First-principles data

HSE06 run on Na16In4SnTe12 [I23] finished: calculated VBM–CBM gap = 1.86 eV
HSE06 run on monoclinic Ca₂Ga₂TeO₈ [#12] finished: calculated VBM–CBM gap = 4.21 eV
r²SCAN run on rhombohedral HfTi₄Mo₃ [#166] finished: calculated VBM–CBM gap = 0.00 eV
HSE06 run on monoclinic strontium dialuminate [#15] finished: calculated VBM–CBM gap = 5.55 eV; vs lab value: SrAl4O7 (C2/c): optical gap = 5.11 eV (powder, doped with 15% Dy3+, combustion synthesis, UV absorption)
HSE06+D3 run on trigonal In₂AsSe [#164] finished: calculated VBM–CBM gap = 0.44 eV
HSE06 run on triclinic SnTa₂MoTeSe₂S₃ [#2] finished: calculated VBM–CBM gap = 0.72 eV
DD-r2SCANH with spin-orbit coupling run on Be3TeO6 [R-3] finished: calculated VBM–CBM gap = 5.90 eV
HSE06 run on Sb2Te3 [C2/m] finished: calculated VBM–CBM gap = 0.58 eV; vs lab value: Sb2Te3 (phase not stated): band gap = 0.3 eV (thermal gap, slowly crystallized samples; zero gap also reported)
HSE06 run on triclinic GeNbCl₅F₃ [#2] finished: calculated VBM–CBM gap = 2.91 eV
r2SCAN+U run on Ag4NiMnAl2O8 [P2/m] finished: calculated VBM–CBM gap = 0.64 eV
r²SCAN run on tetragonal Mn₃P [#107] finished: calculated VBM–CBM gap = 0.00 eV; vs lab value: Mn3P (I-4): band gap = 0 eV (a metal, no gap)
r²SCAN run on B2AsP [I-42d] finished: calculated VBM–CBM gap = 1.35 eV
r2SCAN+rVV10 run on cubic Sc₂CuZn [#225] finished: calculated VBM–CBM gap = 0.00 eV
HSE06 run on GdAuTi2O6 [Pmc21] finished: calculated VBM–CBM gap = 3.05 eV
r²SCAN run on orthorhombic ZnBeTe₂ [#29] finished: calculated VBM–CBM gap = 2.35 eV
HSE06 run on AlRhO3 [P63/mmc] finished: calculated VBM–CBM gap = 3.76 eV
HSE06 run on orthorhombic calcium oxide [#63] finished: calculated VBM–CBM gap = 4.99 eV; vs lab value: CaO (Fm-3m): band gap = 7.03 eV
r²SCAN run on MnP-type nickel monosilicide [#62] finished: calculated VBM–CBM gap = 0.00 eV; vs lab value: band gap = 0 eV (metallic, no gap)
HSE06 run on monoclinic GaNb₃S₆ [#8] finished: calculated VBM–CBM gap = 0.00 eV
DD-RSH-CAM with spin-orbit coupling run on hexagonal Zn₃BeAl₈O₁₆ [#186] finished: calculated VBM–CBM gap = 8.32 eV
HSE06 run on orthorhombic CsBaP [#60] finished: calculated VBM–CBM gap = 1.96 eV
optB86b-vdW run on rhombohedral GaSiTe [#166] finished: calculated VBM–CBM gap = 0.58 eV
r²SCAN run on KLaAlNbO6 [F-43m] finished: calculated VBM–CBM gap = 3.31 eV
HSE06 run on Hf2Zr6Ta2O21 [Ima2] finished: calculated VBM–CBM gap = 4.30 eV